First-principles data

r2SCAN+rVV10 gives Tl3SbSe3 (No. 198) a volume of 30.1 Å³/atom.
r2SCAN predicts that HfNb2N (No. 129) has a volume of 15.1 Å³/atom.
r2SCAN+rVV10 predicts that CaLaCuSe3 (No. 62) has a volume of 23.7 Å³/atom.
r2SCAN predicts that TiCoAl (Pnma) has a volume of 13.7 Å³/atom.
r2SCAN predicts that Y4NSeS2 (No. 10) has a volume of 20.3 Å³/atom.
r2SCAN gives CrMn4Rh10Ga5 (R-3m) a volume of 13.7 Å³/atom.
In experiments on TbHP4O12 (P21/c), the volume is 12.79 Å³/atom (293 K, diffraction). r2SCAN predicts that TbHP4O12 (No. 14) has a volume of 12.9 Å³/atom.
r2SCAN+rVV10 gives RbHgTaBr6 (No. 163) a volume of 37.2 Å³/atom.
r2SCAN predicts that MgMnRhPt (No. 216) has a volume of 14.7 Å³/atom.
r2SCAN+U predicts that Zr3TiF15 (No. 15) has a volume of 12.1 Å³/atom.
r2SCAN gives BaGaF6 (R-3m) a volume of 14.1 Å³/atom.
r2SCAN gives NiRh2Ir (C2/m) a volume of 13.2 Å³/atom.
r2SCAN gives BaGa2Al4 (No. 65) a volume of 21.0 Å³/atom.
r2SCAN predicts that Ba3Pd9SbP2 (No. 164) has a volume of 22.0 Å³/atom.
Experimentally, Li2MgPb (Fm-3m) has a volume of 19.49 Å³/atom (diffraction). r2SCAN gives Li2MgPb (No. 225) a volume of 19.4 Å³/atom.
r2SCAN+rVV10 predicts that TlLa5Se8 (No. 82) has a volume of 27.1 Å³/atom.
r2SCAN gives LaMgSi2 (No. 141) a volume of 21.6 Å³/atom.
r2SCAN gives Rb3Nb5O14 (No. 157) a volume of 15.1 Å³/atom.
r2SCAN gives Ni7Al12 (No. 2) a volume of 13.0 Å³/atom.
r2SCAN gives Ca3Pd2In2 (Pbcm) a volume of 25.1 Å³/atom.
r2SCAN+rVV10 gives MnTa2S6 (No. 12) a volume of 19.5 Å³/atom.
r2SCAN predicts that VMnP (No. 62) has a volume of 11.9 Å³/atom.
r2SCAN predicts that Mg5Hf (P4/mmm) has a volume of 22.0 Å³/atom.
r2SCAN predicts that K4Cu3F10 (I4/mmm) has a volume of 13.8 Å³/atom.